## AlBNP in P3m1, Zn_Al, 1 out of 9
PBE+D3(BJ) results
unit-cell parameter a: 3.175 Å
unit-cell edge length c: 6.377 Å
avg. dopant–NN distance (3 neighbors): 1.929 Å
relative change in volume per atom: -0.541 %

## cubic perovskite RbMgF3
GGA-PBE results
unit-cell parameter a: 4.123 Å

## RhNiAl2 in P4/mmm
GGA-PBEsol results
unit-cell parameter a: 2.930 Å
unit-cell edge length c: 5.811 Å

## ordered Ge0.75Si0.25 in R3m, Ga_Ge (next to 1 Ge and 3 Si), 1 out of 21
r²SCAN results
unit-cell parameter a: 3.958 Å
unit-cell edge length c: 19.51 Å
avg. dopant–NN distance (4 neighbors): 2.412 Å
relative change in volume per atom: 0.128 %

## Nb2W3C2N3 in P-6m2, O_C, 1 out of 8
GGA-PBE results
unit-cell parameter a: 2.937 Å
unit-cell edge length c: 14.38 Å
avg. dopant–NN distance (6 neighbors): 2.261 Å
relative change in volume per atom: 0.071 %

## SnPt3S2Se6 in P3m1, As_Se (site 6 of 6), 1 out of 24
r²SCAN+D3(BJ) results
unit-cell parameter a: 3.714 Å
unit-cell edge length c: 21.48 Å
avg. dopant–NN distance (3 neighbors): 2.494 Å
relative change in volume per atom: -1.073 %

## B1 PbSe
GGA-PBE results
unit-cell parameter a: 6.218 Å
ρ: 7.908 g/cc
nearest-neighbor distance averaged over all atoms: 3.109 Å
separation of the closest pair of atoms: 3.109 Å
expt.: a = 6.14 Å (powder, X-ray diffraction), density 8.274 g/cm³ (NaCl type, 300 K)

## TiSn2Se6 in P-3m1
r²SCAN+D3(BJ) results
unit-cell parameter a: 3.743 Å
unit-cell edge length c: 18.48 Å

## ordered Ga0.75Al0.25N in P3m1, +3% biaxial strain in the (0001) plane
GGA-PBEsol results
unit-cell parameter a: 3.260 Å
unit-cell edge length c: 10.13 Å

## PdS in P4_2/mmc
r²SCAN results
unit-cell parameter a: 3.497 Å
unit-cell edge length c: 6.163 Å
ρ: 6.103 g/cc
nearest-neighbor distance averaged over all atoms: 2.330 Å
Pd–neighbour distance averaged over the 4 closest atoms: 2.330 Å
expt.: PdS (B34, P42/m): density 6.6 g/cm³

## SrTiO3 in R3m, In_Ti, 1 out of 7
GGA-PBE results
unit-cell parameter a: 5.631 Å
unit-cell edge length c: 6.916 Å
avg. dopant–NN distance (6 neighbors): 2.120 Å
relative change in volume per atom: 2.870 %

## Tl4O3 in P2_1/m
rev-vdW-DF2 results
unit-cell parameter a: 7.644 Å
lattice parameter b: 3.517 Å
unit-cell edge length c: 10.99 Å
ρ: 10.30 g/cc
nearest-neighbor distance averaged over all atoms: 2.382 Å
β (conventional cell): 109.1 deg